Computed values

Crystal; Symmetry; Case; Functional; Result; experiment
ScSiO; C2/m; lattice fixed to that of LaSiO; optB88-vdW; average DOS within approximately ±0.2 eV of the Fermi level 0.303 states/eV per atom; -
PbO; Fm-3m; lattice fixed to that of BaO; r²SCAN0; computed band gap Eg 1.42 eV; unstrained PbO (P4/nmm): band gap = 1.94 eV (300 K, optical absorption)
YAlSi2; P-3m1; -; HSE06; volume 19.5 Å3/atom; -
Si3C4; C2/m; -; r2SCAN; CBM effective mass 0.40 m₀; -